MgZnO2(010) surface in Pmmn, 6.4 Å thick film by revPBE+D3(BJ) -> E_vac − E_VBM 5.02 eV
Cs3NbAl2C3(10-10) surface in P-62m, 5.4 Å thick film by DFT (PBE) -> nearest-neighbor distance averaged over all atoms 2.388 angstrom, z_max − z_min of the slab's atomic positions 5.898 angstrom, shortest interatomic distance d_min 1.882 angstrom
NbWMo in P3m1, Ag substituting for Mo (Ag_Mo), Ag doping level: 11.1% by r2SCAN meta-GGA -> unit-cell edge length a 4.526 angstrom, lattice parameter c 2.788 angstrom, average of the 8 shortest interatomic distances from the doping site 2.811 angstrom, relative change in mean atomic volume 0.426 %
TiPdSi(110) surface in F-43m, 6.2 Å thick film by PET-OMat-S (machine-learned potential) -> specific surface energy 1.89 J/m²
SnBiSbS4 in R3m, two-dimensional structure, 1 layer thick by rev-vdW-DF2 (remark: doubtful: it includes the strain energy of another functional's geometry) -> cleaving energy 0.30 J/m²
tetragonal silicon(IV) sulfide(110) surface in I-42d, 7.6 Å thick film by DFT (PBE) -> E_vac − E_VBM 6.76 eV
hcp metallic rhodium in P63/mmc by SevenNet-0 (machine-learned potential) -> average volume per atom 14.3 Å3/atom; vs measured: Rh (Fm-3m): volume = 13.75 Å³/atom (diffraction)
SnCuO2 in P4mm, two-dimensional structure, 3-layer by DFT-LDA (remark: doubtful) -> electron work function 5.48 eV